DFT results

- ScCuTe2 (P3m1): MACE-MPA-0 (machine-learned potential) volume per atom 26.3 Å^3/atom
- zinc-blende HgSe (F4̄3m), (110) surface, d_slab = 19.9 Å: HSE06+D3(BJ) theoretical bandgap energy 0.52 eV [experiment: bulk HgSe (F-43m): band gap 0.0 eV (zero-gap material)]
- 1T-S₂Ti, Al substituting for Ti, 1 of 9 replaced: r2SCAN+D3(BJ) a-axis length 3.406 angstrom, lattice parameter c 5.620 angstrom, average nearest-neighbor distance at the 6-coordinate dopant site 2.396 angstrom, volumetric strain based on volume per atom -0.969 %
- C49 TiSi2 (Cmcm), (001) surface, 10.6 Å film: GGA-PBEsol electronic density of states near the Fermi level (within about 0.2 eV) 0.319 states/eV per atom
- SrGaSiH (P3m1), (11-20) surface, 8.4 Å film: r2SCAN meta-GGA (remark: doubtful) min. internuclear distance 1.623 angstrom
- Mo₂Ti (Fmmm), (010) surface, d_slab = 9.1 Å: r2SCAN meta-GGA electronic density of states near the Fermi level (within about 0.2 eV) 0.995 states/eV per atom
- InGa3P4 (R3m), Cd substituting for Ga (site 3 of 3), under +3% of biaxial strain in the (0001) plane ({111} on the underlying cubic axes), 1 in 12: PET-OMat-S (machine-learned potential) substitutional energy 1.05 eV
- AlInNSb (P3m1), (112̄0) surface, d_slab = 7.8 Å: CHGNet 0.3.0 (machine-learned potential) surface energy 0.19 J m-2
- Ge₂N₄Si (P2₁/m): HSE06@PBE theoretical minimum direct band gap 4.465 eV
- SeTeZn₂ (P3m1), (112̄0) surface, d_slab = 6.3 Å: HSE06@PBE theoretical minimum direct band gap 2.843 eV [experiment: bulk ZnSe0.5Te0.5 (alloy, F-43m): band gap 2.3 eV]
- As₂CaPd₂, (100)-oriented film, about 9 Å thick, orientation given in the ordered crystal's axes, with silicon in place of the outermost arsenic: WC (remark: doubtful) electronic density of states near the Fermi level (within about 0.2 eV) 0.588 states/eV per atom
- stishovite (O₂Si) (P4₂/mnm), (100) surface, d_slab = 8.4 Å: HSE06@PBE theoretical bandgap energy 6.68 eV [experiment: bulk O2Si (P42/mnm): optical gap 8.75 eV (single crystal, 290 K, optical absorption threshold)]
- Li₇Mg (P6̄m2), Zn substituting for Mg, 1 of 6 replaced: GGA-PBEsol substitutional energy -0.08 eV
- lacunar spinel GaS₈V₄ (F4̄3m), (001) surface, d_slab = 4.9 Å: r2SCAN meta-GGA max. atomic spin moment m_s 1.306 μ_B
- S₇Sb₈SeTe₄ (Pm): HSE06@PBE theoretical bandgap energy 0.80 eV
- S₇SeW₄, neutral vacant S site (site 3 of 3) in a sheet, relative to the pure elements, supercell of 36 atoms: GGA-PBE (remark: doubtful: it includes the strain energy of another functional's geometry) formation energy E_f 2.93 eV